At the r²SCAN level, uranium digermanide (#65) shows a maximum local magnetic moment of 2.19 μB, a magnetization of 0.00 T, an absolute spin polarisation at the Fermi level of 0.0 % and an E(lowest non-FM order) − E(FM) of -88 meV per magnetic atom. Experiment gives it an ordered moment of 1.5 μB (orthorhombic, single crystal, for U) and a saturation magnetisation of 0.24 T.
At the r²SCAN+U level, KVO2 (#61) (remark: the magnetic order is undecided) shows a maximum local magnetic moment of 1.49 μB and a magnetization of 0.37 T.
At the r²SCAN level, Ni3Cu (#166) (remark: the magnetic order is undecided) shows a maximum local magnetic moment of 0.82 μB, a magnetization of 0.00 T, an absolute spin polarisation at the Fermi level of 0.0 % and an E(lowest non-FM order) − E(FM) of 0.0 meV per magnetic atom.
At the r²SCAN level, EuCu2Si2 (#139) shows a maximum local magnetic moment of 6.66 μB, a magnetization of 0.00 T, an absolute spin polarisation at the Fermi level of 0.0 % and an E(lowest non-FM order) − E(FM) of -14 meV per magnetic atom.
According to r²SCAN, titanium monohydride (#225) has a maximum local magnetic moment of 0.75 μB, a magnetization of 0.00 T, an absolute spin polarisation at the Fermi level of 0.0 % and an E(lowest non-FM order) − E(FM) of -1.7 meV per magnetic atom.
At the r²SCAN level, Sr2InRuO6 (#86) shows a maximum local magnetic moment of 1.59 μB, a magnetization of 0.00 T and an E(lowest non-FM order) − E(FM) of -21 meV per magnetic atom.
According to r²SCAN, Fe2NiPd (#139) has a maximum local magnetic moment of 3.11 μB, a magnetization of 1.64 T, an absolute spin polarisation at the Fermi level of 57 % and an E(lowest non-FM order) − E(FM) of 131 meV per magnetic atom.
At the r²SCAN+U level, Mn2V4O13 (#5) shows a maximum local magnetic moment of 3.22 μB, a magnetization of 0.00 T and an E(lowest non-FM order) − E(FM) of -1 meV per magnetic atom.
At the r²SCAN+U+rVV10 level, CoF2·2H2O (#44) shows a maximum local magnetic moment of 2.61 μB, a magnetization of 0.00 T and an E(lowest non-FM order) − E(FM) of -29 meV per magnetic atom.
According to r²SCAN+U, SrCeScO4 (#36) (remark: the magnetic order is undecided) has a maximum local magnetic moment of 0.93 μB, a magnetization of 0.11 T and an E(lowest non-FM order) − E(FM) of 0.0 meV per magnetic atom.
At the PBE level, CeP (Fm-3m) shows a maximum local magnetic moment of 0.53 μB, a magnetization of 0.14 T, an absolute spin polarisation at the Fermi level of 64 % and an E(lowest non-FM order) − E(FM) of 14 meV per magnetic atom. Measurements on CeP (Fm-3m) find an ordered moment of 0.8 μB (for Ce).
According to r²SCAN, GdNi3IrB (#21) has a maximum local magnetic moment of 7.06 μB, a magnetization of 1.01 T, an absolute spin polarisation at the Fermi level of 30 % and an E(lowest non-FM order) − E(FM) of 8 meV per magnetic atom.
According to r²SCAN, Mg2FeOsO6 (R3) has a maximum local magnetic moment of 3.81 μB, a magnetization of 0.22 T and an E(lowest non-FM order) − E(FM) of 4 meV per magnetic atom.
At the r²SCAN level, Rb4CuO4 (#8) shows a maximum local magnetic moment of 0.42 μB, a magnetization of 0.06 T and an E(lowest non-FM order) − E(FM) of 0.0 meV per magnetic atom.
According to r²SCAN, CsZnNiF6 (Imma) has a maximum local magnetic moment of 0.84 μB, a magnetization of 0.00 T and an E(lowest non-FM order) − E(FM) of -53 meV per magnetic atom.
At the r²SCAN+U level, Li2AlCrO4 (#10) shows a maximum local magnetic moment of 2.41 μB, a magnetization of 0.00 T and an E(lowest non-FM order) − E(FM) of -37.8 meV per magnetic atom.